According to PBE, Al₅Ag₂Ni in Pmm2 (remark: doubtful: it includes the strain energy of another functional's geometry) has a formation energy of -0.09 eV per atom.
According to PET-OMat-S (machine-learned potential), B2 GaRu has a formation energy of -0.25 eV per atom. As measured, GaRu (Pm-3m) has a formation enthalpy of -70.8 kJ/mol, or -0.367 eV per atom (give or take 0.024, by direct synthesis calorimetry).
At the MACE-MPA-0+D3(BJ) (machine-learned potential) level, Bi3GaO6 in R3 shows a formation energy of -1.53 eV per atom.
According to LDA, ordered CoGe₁.₇₅Si₀.₂₅ in C2 (remark: doubtful: it includes the strain energy of another functional's geometry) has a formation energy of -0.24 eV per atom.
According to LDA, ordered Zr₀.₂₅Ti₀.₇₅Si₀.₇₅Ge₀.₂₅ in Pm (remark: doubtful: it includes the strain energy of another functional's geometry) has a formation energy of -0.82 eV per atom.
According to PBE, TaBGe2 in R3m (remark: doubtful: it includes the strain energy of another functional's geometry) has a formation energy of 0.19 eV per atom.
According to WC, Fe₂ZnSe₄ in Fd3̄m (remark: not the ground state; doubtful: it includes the strain energy of another functional's geometry) has a formation energy of -0.22 eV per atom.
At the PBE level, ordered Sn₀.₅Ge₀.₂₅Si₀.₂₅ in P3m1 shows a formation energy of 0.11 eV per atom.